First-principles data

rhombohedral KNbO3 (space group R3m)
functional: r2SCANh
theoretical smallest direct gap: 4.51 eV
crystallographic density D$_x$: 4.63 g/cm^3
formation energy with respect to competing phases: -94 meV per atom
lab value: KNbO3 (orthorhombic, Amm2): density = 4.617 g/cm³

Cl$_4$K$_2$Mn (space group I4/mmm, #139)
functional: r2SCAN+U+rVV10
mean atomic volume: 27.4 Å^3/atom

Cs₂Rb₂KF₅ (space group P4₂/m, tetragonal)
functional: PBEsol
magnetic moment: 0.00 μ_B/atom

1T-NbSe$_2$
functional: r2SCAN+rVV10
crystallographic density D$_x$: 6.30 g/cm^3
formation energy with respect to competing phases: 46 meV per atom
E$_{coh}$: 5.02 eV/atom
Fermi-level density of states: 0.60 per eV per atom
lab value: NbSe2 (4H): density = 6.46 g/cm³

HfLuS$_2$ (space group P6$_3$/mmc, #194)
functional: PBE
magnetic moment: 0.00 μ_B/atom

ScWCo2B2 (space group Pmn21)
functional: r2SCAN
magnetic moment: 0.00 μ_B/atom

α-O$_2$Te
functional: PBE
mean atomic volume: 15.9 Å^3/atom
lab value: volume = 14.70 Å³/atom (diffraction)

MnF3 (space group P6/m)
functional: r2SCAN+U fit to orders
spin-wave bandwidth (total-energy mapping method): 58 meV
paramagnetic Curie temperature θ$_p$ by total-energy mapping of magnetic orders: 264 K
D$_{sw}$ (energy-mapping method): 67 meV Å²
lab value: MnF3 (C2/c): Curie-Weiss temperature = 8 K (Curie-Weiss fit 90 to 290 K, magnetic susceptibility)

scheelite-type KO$_4$Re
functional: r2SCAN+rVV10
modulus of rigidity: 16 GPa
Young's modulus (Y): 40 GPa

I$_{10}$ThTl$_6$ (space group P$\bar{1}$, #2)
functional: r2SCAN+rVV10
mean atomic volume: 41.5 Å^3/atom

Cl$_3$V (space group R$\bar{3}$, #148)
functional: r2SCAN+rVV10
remark: the magnetic order is undecided
magnetic moment: 0.50 μ_B/atom

B$_2$Ga$_2$Os$_3$ (space group Cmmm, #65)
functional: PBE
mean atomic volume: 12.1 Å^3/atom

BiCuS$_2$ (space group R$\bar{3}$m, #166)
functional: r2SCAN+rVV10
mean atomic volume: 19.6 Å^3/atom
lab value: BiCuS2 (Pnma): volume = 21.85 Å³/atom (diffraction)

MnO$_6$SbSr$_2$ (space group C2/m, #12)
functional: r2SCAN+U
largest atom-resolved magnetic moment: 3.35 μ_B
magnetization: 0.37 T
energetic preference for ferromagnetism over the lowest-lying alternative ordering: 4 meV per magnetic atom

LaMn2Ni3 (space group P6/mmm)
functional: r2SCAN
magnetic moment: 1.41 μ_B/atom

SrCl$_2$·2H$_2$O (space group C2/c, #15)
functional: r2SCAN+D3
crystallographic density D$_x$: 2.73 g/cm^3
formation energy with respect to competing phases: -21 meV per atom
lab value: density = 2.6715 g/cm³ (298 K)

YAsO3 (space group Pnma)
functional: r2SCAN
crystallographic density D$_x$: 5.09 g/cm^3
formation energy with respect to competing phases: 73 meV per atom
E$_{coh}$: 5.69 eV/atom

H$_6$Rh$_2$Sr (space group Fd$\bar{3}$m, #227)
functional: r2SCAN
heat of formation: -0.40 eV/atom

CsNaO$_6$Ru$_2$ (space group C2/m, #12)
functional: r2SCAN+rVV10
mean atomic volume: 16.9 Å^3/atom

MgS2O7 (space group P-1)
functional: r2SCAN
r2SCAN electronic dielectric constant: 2.23

KMn5O10 (space group P21/c)
functional: r2SCAN+U
crystallographic density D$_x$: 3.33 g/cm^3
formation energy with respect to competing phases: 56 meV per atom

InSc$_2$Zn$_3$ (space group R$\bar{3}$m, #166)
functional: PBE
magnetic moment: 0.00 μ_B/atom

GeNa$_2$Pt (space group P6$_3$/mmc, #194)
functional: r2SCAN+rVV10
mean atomic volume: 20.8 Å^3/atom

BLiO$_3$Zn (space group P$\bar{1}$, #2)
functional: HSE06
theoretical smallest direct gap: 5.78 eV

LiPb$_3$Pt$_3$Y$_3$ (space group P3m1, #156), no spin
functional: r2SCAN
crystallographic density D$_x$: 10.68 g/cm^3
E$_{coh}$: 4.88 eV/atom
Fermi-level density of states: 0.63 per eV per atom

CRhTh (space group P4$_2$/mmc, #131)
functional: r2SCAN
magnetic moment: 0.00 μ_B/atom

MnReZr (space group Imma, #74)
functional: r2SCAN
crystallographic density D$_x$: 11.15 g/cm^3
formation energy with respect to competing phases: 13 meV per atom
E$_{coh}$: 5.80 eV/atom
Fermi-level density of states: 0.76 per eV per atom

NpP (space group Fm$\bar{3}$m, #225)
functional: r2SCAN+rVV10
crystallographic density D$_x$: 9.47 g/cm^3
formation energy with respect to competing phases: -352 meV per atom
E$_{coh}$: 5.65 eV/atom
Fermi-level density of states: 0.38 per eV per atom

hafnon (HfO$_4$Si)
functional: r2SCAN
crystallographic density D$_x$: 6.95 g/cm^3
formation energy with respect to competing phases: -40 meV per atom
E$_{coh}$: 7.18 eV/atom
lab value: density = 6.976 g/cm³ (hafnon, X-ray)

H$_6$K$_4$Mg (space group R$\bar{3}$c, #167)
functional: a fit to the RPA's screening (on r2SCAN's bands)
inverse screening radius: 1.17 Å⁻¹

Li$_5$SbSnZn (space group P$\bar{6}$m2, #187)
functional: r2SCAN+rVV10
mean atomic volume: 19.3 Å^3/atom

PtCd (space group P4/mmm)
functional: r2SCAN
crystallographic density D$_x$: 15.01 g/cm^3
E$_{coh}$: 3.78 eV/atom
Fermi-level density of states: 0.26 per eV per atom